## Sn (space group P63/mmc)
PBEsol results
electronic DOS in a window of about ±0.2 eV centered on the Fermi energy: 0.051 states/eV per atom
Voigt–Reuss–Hill shear modulus: 22.24 GPa
Young's modulus (Voigt–Reuss–Hill average): 56.77 GPa
C11: 74.27 GPa
C12: 29.75 GPa
C13: 22.46 GPa
expt.: Sn (I41/amd): shear modulus = 18 GPa, Young's modulus = 45 GPa (293 K)

## MoWO5 (space group Pmma)
PET-OMat-S (machine-learned potential) results
remark: without LO-TO splitting
maximum zone-center phonon frequency (no LO-TO splitting): 823 1/cm

## cubic sodium metatantalate (space group Pm-3m), +4.5% [110]/[001] shear strain
GW (G₀W₀@PBE) results
computed bandgap energy: 3.5 eV
expt.: unstrained NaTaO3 (Pnma): optical gap = 4.0 eV (at room temperature, from the onset of optical absorption)

## LaYTaNbO8 (space group P2), +0.75% equibiaxial strain in (001)
CHGNet 0.3.0+D3(BJ) (machine-learned potential) results
mean atomic volume: 13 Å³/atom